Simulation summary

Formula  Symmetry  Case  experiment  Method  Remark  Result
Ti<sub>4</sub>AlSiC<sub>2</sub>  P-6m2  -  -  r²SCAN  -  lattice constant a 3.050 Å; lattice constant c 13.26 Å
MgCu<sub>2</sub>SiS<sub>4</sub>  Pmn2<sub>1</sub>  substitutional As on the Si site (As<sub>Si</sub>), 1-in-4 replacement  undoped MgCu2SiS4 (Pmn21): band gap = 3.2 eV (powder, UV/Vis/NIR diffuse reflectance)  PBEsol  doubtful: the moment doesn't fit the electron count, so bands are partly filled on this k-mesh  calculated widest gap near the Fermi level 1.288 eV; calculated gap between filled and empty levels 0.000 eV
WTiMo₂Te₈  P-6m2, No. 187  -  -  optB86b-vdW  -  density of states within about 0.4 eV of the Fermi level 0.306 states/eV per atom
Sc<sub>2</sub>NO  R-3m  -  -  r²SCAN+SOC  -  density of states within about 0.4 eV of the Fermi level 0.259 states/eV per atom
LiFeW2O8  C2/c  neutral O vacancy (site 3 of 4), 48-atom cell  -  r²SCAN  not the ground state  largest shift of a host atom 0.506 Å
orthorhombic perovskite lanthanum gallium oxide  -  substitutional Co on the Ga site (Co<sub>Ga</sub>), 1-in-8 replacement  -  r²SCAN+rVV10  doubtful: it includes the strain energy of another functional's geometry  substitution energy 2.55 eV
Ti<sub>8</sub>Sn  I4/mmm  neutral Sn on the Ti site (Sn<sub>Ti</sub>) (next to 1 Sn and 11 Ti), supercell size: 27 atoms  -  v2-sregTM  -  density of states within about 0.4 eV of the Fermi level 1.236 states/eV per atom
BaIr  P6<sub>3</sub>/mmc  (11-20) slab, film thickness 5.3 Å  -  r²SCAN+SOC  doubtful  work function 1.65 eV
AgAl  P4/nmm  (100) slab, film thickness 5.7 Å  -  HSE06  doubtful: it includes the strain energy of another functional's geometry  surface energy 0.98 J/m2
PdPtNi4B2  Pm  -  -  r²SCAN  -  lattice constant a 2.954 Å; lattice constant b 6.764 Å; lattice constant c 4.393 Å; density 11.21 g/cm³; mean distance to the nearest neighbour 2.088 Å; mean distance from Pt to its 13 nearest neighbours 2.577 Å
Fe<sub>3</sub>Ge  Pm-3m  -  -  HSE06  doubtful  spin polarisation near the Fermi level -41.88 %
ilmenite nickel titanium trioxide  -  substitutional vanadium on the Ni site, 1-in-8 replacement  -  r²SCAN  -  net spin moment of the cell 17 μB; largest spin moment on one atom 2.307 μB
TaCo<sub>4</sub>Al<sub>3</sub>  I4/mmm  (100) slab, film thickness 10.2 Å  -  r²SCAN+rVV10  -  net moment 0.34 μB/atom
Nb<sub>3</sub>WC<sub>4</sub>  R-3m  substitutional Mo on the W site (Mo<sub>W</sub>), 1-in-4 replacement  -  AM05  -  density of states within about 0.4 eV of the Fermi level 0.390 states/eV per atom
Ta10IrPd  P-1  -  -  r²SCAN  -  volume 17.3 Å³/atom
TiSnSb  Fddd  -  -  PBEsol  -  energy of formation -0.42 eV/atom
LaYBi  I4/mmm  (001) slab, film thickness 8.9 Å  -  vdW-DF-cx  -  density of states within about 0.2 eV of the Fermi level 0.945 states/eV per atom
RbBrF<sub>2</sub>  R-3m  (11-20) slab, film thickness 4.6 Å  -  r²SCAN  -  surface energy 0.14 J/m2
CrB-type YGe  Cmcm  (100) surface, 8.5 Å film  -  PBEsol+D3(BJ)  -  density of states within about 0.2 eV of the Fermi level 0.886 states/eV per atom
Fe<sub>2</sub>Zr<sub>2</sub>CSi<sub>2</sub>  C2/m  (100) slab, film thickness 4.0 Å  -  PBEsol  -  mean distance to the nearest neighbour 2.060 Å; distance between the film's outermost nuclei 3.025 Å; shortest distance between two atoms 1.695 Å
Sc<sub>3</sub>ZnGa<sub>2</sub>  P4/mmm  -  -  PBEsol  -  density of states within about 0.4 eV of the Fermi level 0.575 states/eV per atom
Ta<sub>4</sub>CoNi  Cmme  -  -  PBEsol  -  volume 15.1 Å³/atom
In<sub>5</sub>Ga<sub>2</sub>PSb<sub>6</sub>  Cm  neutral Ga on the In site (Ga<sub>In</sub>) (site 1 of 5), 42-atom supercell, referenced to the pure elements  -  SevenNet-0 (machine-learned potential)  -  defect formation energy -0.11 eV
Ti<sub>5</sub>MoC<sub>6</sub>  C2/m  (010) slab, film thickness 4.6 Å  -  WC  -  density of states within about 0.2 eV of the Fermi level 0.575 states/eV per atom
CaV<sub>4</sub>O<sub>10</sub>  Pm  substitutional W on the vanadium site (W<sub>V</sub>) (site 1 of 4), 1-in-8 replacement  -  r²SCAN  -  density of states within about 0.4 eV of the Fermi level 0.161 states/eV per atom; spin polarisation near the Fermi level 30.50 %; net spin moment of the cell 2.315 μB; largest spin moment on one atom 0.754 μB
Ca<sub>4</sub>Ni  R-3m  substitutional Zn on the Ni site (Zn<sub>Ni</sub>), 1-in-7 replacement  -  PBEsol  -  density of states within about 0.4 eV of the Fermi level 0.770 states/eV per atom
MnCo3Ga4  P4/mmm  (110) surface, 5.9 Å film  -  HSE06  doubtful: it includes the strain energy of another functional's geometry  surface energy 0.89 J/m2
Ca<sub>3</sub>Pt<sub>7</sub>Al<sub>2</sub>  C2/m  neutral missing Pt atom (V<sub>Pt</sub>) (7-fold site), 36-atom supercell, referenced to the pure elements  -  r²SCAN  -  defect formation energy 2.40 eV
CaCo<sub>2</sub>BP  I4mm  (100) slab, film thickness 3.6 Å  -  PBEsol  -  mean distance to the nearest neighbour 2.148 Å; distance between the film's outermost nuclei 2.522 Å; shortest distance between two atoms 1.959 Å
NbV<sub>2</sub>  P6<sub>3</sub>/mmc  (10-10) slab, film thickness 4.4 Å  -  r²SCAN  -  mean distance to the nearest neighbour 2.553 Å; distance between the film's outermost nuclei 2.757 Å; shortest distance between two atoms 2.421 Å
Mg<sub>3</sub>Y<sub>3</sub>Rh<sub>2</sub>Zn  P-62m  -  -  r²SCAN+D3(BJ)  -  volume 20.7 Å³/atom
AgO₃Se  P1̄  2D sheet, 1 monolayer  -  HSE12s  doubtful: this k-mesh is coarse for a metal  electron affinity 6.40 eV